DFT results

Task: estimate the r²SCAN result for Y substituting for Hf (site 1 of 2) in Hf2NbTi5Si8 in Pmm2 (1 in 4).
Answer: substitution energy 0.08 eV

Q: What does HSE06@PBE give for the (112̄0) surface plane of trigonal AlAs₂Ga in P3m1 (8.0 Å slab)?
A: The calculated band gap is 2.14 eV.

Task: estimate the LDA result for a nanosheet of monoclinic SSe₃W₂ in Cm (1 ML) (remark: doubtful).
Answer: valence band maximum below the vacuum level 5.67 eV

Task: estimate the SevenNet-0 (machine-learned potential) result for Ga2ScAlO6 in P1.
Answer: atomic volume 11.2 A^3/atom

Q: What does HSE06@PBE give for the (010) surface of GeSiO4 in Pmn21 (8.7 Å film)?
A: The valence band maximum below the vacuum level is 9.79 eV.

Q: What does r²SCAN give for triclinic AlGa₂In₃Sb₆ in P1?
A: The ΔH_f is -0.22 eV atom⁻¹.

Task: estimate the SevenNet-l3i5 (machine-learned potential) result for hexagonal AsPTa₂ in P6̄m2 (remark: without LO-TO splitting).
Answer: highest Γ-point phonon frequency 342 cm-1

Q: What does WC give for the (112̄0) surface plane of rhombohedral AlBSb₂ in R3m (8.0 Å slab)?
A: The electron affinity (EA) is 4.34 eV.

Task: estimate the PBE result for the (010) surface plane of orthorhombic BrIn in Cmcm (6.0 Å slab).
Answer: calculated minimum vertical band gap 2.442 eV
Measurements on bulk BrIn (Cmcm) find a smallest direct gap of 2.33 eV (2 K, polarised reflection).

Task: estimate the PBE+D3(BJ) result for Zr2TiSSe5 in Cm.
Answer: unit-cell parameter a 13.47 angstrom, b-axis length 3.641 angstrom, length of lattice vector c 8.632 angstrom, ρ 5.346 g cm⁻³, average nearest-neighbor distance 2.572 angstrom and ∠(a, c) of the conventional cell 105.3 °

Q: What does WC give for Li2TaNbO6 in R-3 (remark: doubtful: it includes the strain energy of another functional's geometry)?
A: The ΔH_f is -2.67 eV atom⁻¹.

Q: What does HSE06 give for the (112̄0) surface plane of trigonal AsIn₂Sb in P3m1 (8.9 Å slab)?
A: The calculated minimum vertical band gap is 1.518 eV.
When InAs0.50Sb0.50 (alloy, zinc blende, F-43m) is measured, the band gap is 0.11 eV (film, 5 K, magneto-infrared transmission).

Task: estimate the PBE result for monoclinic BaN₂ in C2/c.
Answer: electronic DOS in a window of about ±0.2 eV centered on the Fermi energy 0.448 states/eV per atom

Task: estimate the r²SCAN result for HfN in P63/mmc (remark: doubtful: it includes the strain energy of another functional's geometry).
Answer: ΔH_f -1.87 eV atom⁻¹
Experiment gives HfN (Fm-3m) a formation enthalpy of -369.3 kJ/mol (298 K).

Q: What does PBEsol give for hafnium at the niobium position (Hf_{Nb}) in trigonal CNbTa in P3m1 (1-in-9 replacement)?
A: The substitution energy is -0.15 eV.

Task: estimate the PBE result for the (001) surface of Ta2B in Pbcn (8.4 Å film).
Answer: electronic DOS in a window of about ±0.2 eV centered on the Fermi energy 0.687 states/eV per atom

Q: What does RPBE give for the (110) surface plane of tetragonal As₂CuSn in I4̄2d (6.2 Å slab)?
A: The electronic DOS in a window of about ±0.2 eV centered on the Fermi energy is 0.327 states/eV per atom.

Task: estimate the HSE06 result for a nanosheet of rhombohedral CdCl₆Si in R3 (2 layers thick) (remark: doubtful).
Answer: electron affinity (EA) 3.40 eV

Q: What does PBEsol give for the (010) surface plane of monoclinic AlGaInN₃ in Cm (14.7 Å slab)?
A: The E_surf is 1.72 J m-2.

Task: estimate the PBEsol result for sodium at the magnesium position (Na_{Mg}) in tetragonal In₂MgS₄ in I4₁/amd (1-in-4 replacement).
Answer: substitution energy 2.15 eV

Q: What does HSE06 give for cubic ReSTe in F4̄3m?
A: The calculated minimum vertical band gap is 1.147 eV.

Task: estimate the rev-vdW-DF2 result for a neutral tellurium-on-tungsten antisite (Te_{W}) (next to 6 Te) in monoclinic Mo₂S₃Te₅W₂ in Pm (24-atom supercell).
Answer: mean outward NN displacement Δr around the defect 0.274 angstrom and max. displacement of host atoms 0.631 angstrom

Task: estimate the PBE result for a neutral Mn interstitial in Mn in Fm-3m (27-atom cell).
Answer: electronic DOS in a window of about ±0.4 eV centered on the Fermi energy 1.237 states/eV per atom, spin polarisation of the electronic states near the Fermi level 4.86 %, net spin magnetic moment per cell 2.338 μ_B and max. atomic spin moment m_s 1.913 μ_B

Q: What does PBE give for hafnium at the yttrium position (Hf_{Y}) (site 1 of 2) in monoclinic NbO₈TaY₂ in C2 (1-in-4 replacement)?
A: The net spin magnetic moment per cell is 0.999 μ_B.